DFT results

* monazite LaO4P: MS2 c33 174 GPa, c44 44.1 GPa, c66 45.6 GPa
* MoBr3 (molybdenum bromide) (Pmmn): B3LYP (remark: it relaxed far from the starting structure) a-axis length 6.397 Å, lattice parameter b 19.660 Å, c 11.290 Å [observed: a = 6.06, b = 11.423, c = 6.595 Å (diffraction, on the paper's own axes)]
* intermetallic ZrIr (Pm-3m): SCAN magnetic moment per atom 0.00 μB per atom
* 1T-Se2Zr (P-3m1): vdW-DF3-opt2 (remark: without LO-TO splitting) ω_max(Γ) 244 1/cm
* monoclinic MoO2: SCAN a-axis length 5.530 Å, lattice parameter b 4.868 Å, c 5.632 Å, β angle 120.15 ° [observed: a = 5.61, b = 4.85, c = 5.62 Å (monoclinic MoO2, powder, P21/c setting, XRD Rietveld refinement, on the paper's own axes)]
* L21 CuRh2Sn: r2SCAN a-axis length 6.154 Å [observed: a = 6.146 Å (L21 Heusler, powder, 298 K)]
* chalcopyrite ZnGeAs2 (I-42d): r2SCAN+D4 c33 112 GPa, c44 58.1 GPa, c66 56.9 GPa
* 1T-PtS2: HSE06 (remark: it relaxed far from the starting structure) E_form -0.45 eV/atom [observed: formation enthalpy -26 kcal/mol (298 K)]